First-principles data

Task: estimate the hybrid DFT (HSE06) result for ScTaO4 (P-4m2) (at 3 GPa).
Answer: computed min. direct gap 4.439 eV

Task: estimate the hybrid DFT (HSE06) result for ordered MgSn0.5Si0.5O3 (R3, rhombohedral) (on the lattice of Mg2GeSiO6).
Answer: computed min. direct gap 5.767 eV

Q: What does HSE06@PBE give for tetragonal gamma-LiAlO2?
A: The computed min. direct gap is 6.441 eV.

Q: What does rSCAN give for CuPt-ordered InP0.5As0.5 (+3% biaxial strain in the (0001) plane) (remark: doubtful: the gap is so narrow that the bands may be crossed or inverted)?
A: The computed min. direct gap is 0.171 eV.

When MgZn2O3 (alloy, P63mc) is measured, the band gap is 3.99 eV (film, optical transmission).
Q: What does GW (G0W0 from PBE) give for MgZn2O3 (P3m1, trigonal)?
A: The computed min. direct gap is 2.597 eV.

As measured, unstrained CdSe (zincblende, F-43m) has a band gap of 1.7 eV (300 K).
Task: estimate the DFT (r2SCAN) result for zinc-blende CdSe (+0.5% uniaxial strain along [110]).
Answer: computed min. direct gap 1.124 eV

Q: What does PBEsol+D3(BJ) give for CsCu2I3 (Cmcm, orthorhombic)?
A: The computed min. direct gap is 1.854 eV.

Task: estimate the DFT (PBE) result for a nanosheet of ordered Zr0.5Ti0.5SSe (remark: doubtful: the gap is so narrow that the bands may be crossed or inverted).
Answer: computed min. direct gap 0.150 eV

Q: What does hybrid DFT (HSE06) give for ordered Ga1.5Al1.5Sb1.5As0.5Bi (Cm, monoclinic) (at 1.5 GPa)?
A: The computed min. direct gap is 0.848 eV.

Task: estimate the HSEsol result for Ge3Si (P3m1).
Answer: computed min. direct gap 0.552 eV

In the lab, unstrained SnO2 (rutile, P42/mnm) shows a band gap of 3.5 eV.
Q: What does GW (G0W0 from LDA) give for SnO2 (P42/nmc, tetragonal) (on the lattice of ZrO2)?
A: The computed min. direct gap is 1.757 eV.

Experiment gives LaLuO3 (Pnma) an optical gap of 5.6 eV (at an unstated temperature, on a single crystal).
Task: estimate the HSE06@PBE result for LaLuO3 (C2/m, monoclinic).
Answer: computed min. direct gap 5.804 eV

As measured, unstrained WS2 (P63/mmc) has a smallest direct gap of 1.98 eV (300 K, A exciton transition energy, exciton binding not added).
Q: What does DFT-LDA give for WS2 (P63/mmc, hexagonal) (+3% biaxial strain in the (0001) plane)?
A: The computed min. direct gap is 1.500 eV.

Task: estimate the hybrid DFT (HSE06) result for InBP2 (P-4m2, tetragonal).
Answer: computed min. direct gap 1.190 eV

Q: What does DFT (PBE) give for ordered Zr0.25Ti0.75O2 (P-4m2, tetragonal) (-2.4% biaxial strain in the (110) plane)?
A: The computed min. direct gap is 2.132 eV.

Task: estimate the hybrid DFT (HSE06) result for Li2RhScO4 (P-3m1, trigonal) (at 2.5 GPa).
Answer: computed min. direct gap 3.268 eV

Q: What does DFT (PBEsol) give for CsFeS2 (Immm) (-3% biaxial strain in the (001) plane)?
A: The computed min. direct gap is 0.860 eV.

As measured, La2O3 (C-form, Ia-3) has an optical gap of 5.6 eV (film, onset of strong absorption, UV absorption edge).
Task: estimate the GW (G0W0 from PBEsol) result for hexagonal La2O3 (+0.75% biaxial strain in the (0001) plane).
Answer: computed min. direct gap 5.497 eV

Task: estimate the DFT (PBE) result for Y2Sc3AlN6 (C2/m).
Answer: computed min. direct gap 1.097 eV

Q: What does GW (G0W0 from PBEsol) give for ordered Ge0.5Si0.5C (P3m1, trigonal) (on the lattice of SnSiC2)?
A: The computed min. direct gap is 3.593 eV.

Q: What does DFT (PBE) give for Ba2CaWS6 (I4/m) (+2% biaxial strain in the (100) plane)?
A: The computed min. direct gap is 0.372 eV.

Q: What does HSE06@PBE give for Li3SbTe4 (I-42m, tetragonal)?
A: The computed min. direct gap is 1.496 eV.

Experiment gives Sb2S3 (Pnma) a smallest direct gap of 1.72 eV (single crystal, direct, optical absorption).
Task: estimate the optB86b-vdW result for Sb2S3 (Pnma, orthorhombic).
Answer: computed min. direct gap 1.199 eV

Q: What does hybrid DFT (HSE06) give for SnGeO4 (Cmmm) (on the lattice of TiGeO4)?
A: The computed min. direct gap is 4.011 eV.